Hf2Sn2Se7S (space group Cm) by r2SCAN+D3(BJ)-ATM (remark: doubtful: it includes the strain energy of another functional's geometry) → formation energy -1.03 eV atom⁻¹
Al2NP (11-20) surface (space group P3m1), 3.5 Å slab by DFT-PBE → mean nearest-neighbor separation 1.919 Å, film thickness measured between the outermost atomic centers 2.775 Å, minimum interatomic distance 1.787 Å
zirconium titanate (001) surface (space group P2/c), 10.3 Å slab by DFT-PBE → specific surface energy 0.95 J/m2
TiSnS4 (space group Imma) by SevenNet-0 (machine-learned potential) (remark: without LO-TO splitting) → highest Γ-point phonon frequency 299 1/cm
MgPb3 (space group P-6m2) by PET-OMAD-S (machine-learned potential) → mean atomic volume 28.0 Å3/atom
zinc-blende cadmium telluride by DFT (LDA) → computed VBM–CBM gap 0.32 eV; vs experiment: band gap = 1.44 eV (β, 300 K)
NbW3S5Se3 (space group Cm), neutral antisite Se on the S sublattice (SeS) (site 2 of 5), 24-atom host supercell by rev-vdW-DF2 (remark: doubtful) → DOS within ~0.4 eV of EF 0.253 states/eV per atom
Hf3TiS8 (space group P-3m1), 2D slab, layer count 1 by DFT-HSE06 → computed smallest direct gap 1.513 eV
Th2S3-type Ti2O3 (space group Pnma) by DFT (LDA) (remark: doubtful: the gap is so narrow that the bands may be crossed or inverted) → computed VBM–CBM gap 0.09 eV; vs experiment: Ti2O3 (corundum, R-3c): band gap = 0.2 eV (298 K)
vacancy-ordered double perovskite rubidium hexachlorostannate by DFT-PBEsol → mean atomic volume 28.3 Å3/atom; vs experiment: volume = 28.94 Å³/atom (diffraction)
CoPtNi (space group P3m1) by EAM (force field) → bulk modulus B 187 GPa
Ge2N2O (010) surface (space group Cmc21), 8.7 Å slab by DFT-PBEsol → mean nearest-neighbor separation 1.770 Å, film thickness measured between the outermost atomic centers 7.295 Å, minimum interatomic distance 1.719 Å